Calculated properties

inverse perovskite Sr3SnO by GGA-PBEsol → shear modulus (VRH average) 38.72 GPa, modulus of elasticity (Hill average) 91.85 GPa, C11 96.01 GPa, C12 25.13 GPa, C44 41.08 GPa, Hill-averaged Poisson ratio 0.186
C6H6BrN in P21/m, under 1.5 GPa pressure by HSE06+D3(BJ) (remark: doubtful) → orientationally averaged effective hole mass (harmonic average) 3.897 m_e
Ga2Se3S2 in Cm by HSE → heat of formation -0.4 eV atom⁻¹
ZnHg2SSe2 in Cmc21 by GGA-PBEsol → calculated density 7.171 g/cc, mean nearest-neighbor separation 2.444 angstrom, lattice parameter a 12.49 angstrom, lattice constant b 7.193 angstrom, unit-cell parameter c 6.767 angstrom, mean distance between the zinc site and the 4 closest atoms 2.390 angstrom
PtCoAl in P-62m by GGA-PBEsol → DOS within ~0.2 eV of EF 0.675 states/eV per atom, DOS spin polarization near EF -42.83 %, shear modulus (VRH average) 44.18 GPa, modulus of elasticity (Hill average) 123.0 GPa, maximum local spin moment 1.127 μB, total-energy difference E − E_C2/m 188.2 meV/atom
2H-niobium diselenide by LAK (remark: doubtful: it includes the strain energy of another functional's geometry) → heat of formation -0.9 eV atom⁻¹
iridium diselenide (IrSe2) in R-3m by r²SCAN+D3(BJ) → calculated density 9.190 g/cc, mean nearest-neighbor separation 2.487 angstrom, lattice parameter a 3.638 angstrom, unit-cell parameter c 16.56 angstrom, mean distance between the selenium site and the 3 closest atoms 2.487 angstrom
WCrSi3C5 in P3m1 by GAM → DOS within ~0.2 eV of EF 0.248 states/eV per atom, DOS spin polarization near EF -0.20 %, maximum local spin moment 2.356 μB
C2H9N4O4P in Cc, under 3 GPa pressure by rVV10 → mean atomic volume 8 A^3/atom [experiment: C2H9N4O4P (Cc) at ambient pressure: volume = 9.31 Å³/atom (293 K, diffraction)]
C27H20OS2 in P-1 by DFT-LDA → me* 5.11 m_e
C10H10F2CdN6O2 in P-1 by rVV10 (remark: doubtful) → me* 3.32 m_e
monoclinic CBr4 in C2/c, at 4 GPa by PET-OMAD-S+D3(BJ) (machine-learned potential) → mean atomic volume 22 A^3/atom [experiment: CBr4 (C2/c) at ambient pressure: volume = 31.88 Å³/atom (diffraction)]
Zn3S2Se in P63mc by evGW0@r²SCAN → calculated minimum direct band gap 3.227 eV
La2Mo2C3 in C2/m by TPSS → calculated band gap 0.0 eV
Ca3Ag2Ga in P4/mmm, +2% biaxial strain in the (100) plane, other dimensions held by PET-MAD-S 1.6 (machine-learned potential) → E_strained − E_unstrained 5.653 meV/atom, mean biaxial stress (tension positive) 1.798 GPa
Sc3ZnN in Cmcm by GGA-PBEsol (remark: without LO-TO splitting) → highest optical phonon frequency at Γ 450 cm-1
Ir2PtNi in Cmcm by optB88-vdW (remark: doubtful: it includes the strain energy of another functional's geometry) → total-energy difference E − E_I-4m2 81.62 meV/atom
Ni3AgSb2Bi in Cm by PBEsol+DMFT → highest long-lived on-site d-electron moment in the paramagnetic (PM) phase 0.050 μB, maximum short-time (τ = 0) d-shell moment 0.954 μB, quasiparticle mass enhancement factor m*/mb 1.196
Ba3Si2Ge2 in Immm by GGA-PBEsol → mean atomic volume 28 A^3/atom
SrTiNiAs2 in I-4m2 by r²SCAN → lattice parameter a 3.968 angstrom, unit-cell parameter c 12.92 angstrom, calculated density 5.617 g/cc, mean nearest-neighbor separation 2.634 angstrom
anti-CdCl2-type Cs2O in R-3m, +1.5% biaxial strain in the (0001) plane by GGA-PBEsol (remark: doubtful) → unit-cell parameter c 20.40 angstrom, lattice strain Δd/d0 of the (0001) planes -1.201 % [experiment: unstrained Cs2O (anti-CdCl2 type, R-3m): a = 4.256, c = 18.99 Å (single crystal, single-crystal X-ray diffraction)]
FeNi5 in P4/mmm, (001) biaxial strain, ε = +2% by GGA-PBEsol → DOS within ~0.2 eV of EF 1.289 states/eV per atom, DOS spin polarization near EF -72.56 %, maximum local spin moment 2.633 μB, E_strained − E_unstrained 7.036 meV/atom, mean biaxial stress (tension positive) 5.145 GPa
CaZnO2 in Pmmn, (001) biaxial strain, ε = +2.4% by GGA-PBEsol → lattice parameter a 3.249 angstrom, lattice constant b 4.762 angstrom, unit-cell parameter c 6.190 angstrom, calculated density 4.767 g/cc, mean nearest-neighbor separation 2.183 angstrom, min. Zn–1NN distance 2.115 angstrom
ScHfNO2 in I212121, under biaxial strain of +2% in the (001) plane, other dimensions fixed by DFT-LDA → me* 0.63 m_e